Calculated properties

Formula  Symmetry  Theory  Mean atomic volume [Å3/atom]  experiment
cubic K3TlI4  Pm-3m  r2SCAN+rVV10  42.7  -
CsCl-type LaZn  -  DFT (r2SCAN)  26.4  volume 26.37 Å³/atom (diffraction)
CsLiTl2O4  R3m  DFT (r2SCAN)  15.7  -
hexagonal KPt2  P6/mmm  DFT-PBE  27.6  -
orthorhombic Au2TlP2  Cmcm  DFT (r2SCAN)  21.3  -
tetragonal Cu3PS4  I-42m  r2SCAN+rVV10  16.9  Cu3PS4 (Pmn21): volume 17.52 Å³/atom (diffraction)
tetragonal CaNd8S9F8  I4mm  DFT (r2SCAN)  18.8  -
tetragonal Sc2PoO2  I4/mmm  r2SCAN+rVV10  16.7  -
rhombohedral Y3CNF2  R-3m  DFT (r2SCAN)  14.8  -
TmAlO3  P63/mmc  DFT-PBEsol  11.3  -
tetragonal MgMo2Ga4  I4/mmm  DFT (r2SCAN)  16.2  -
tetragonal BaRh2Si2  I4/mmm  DFT-PBE  20.7  -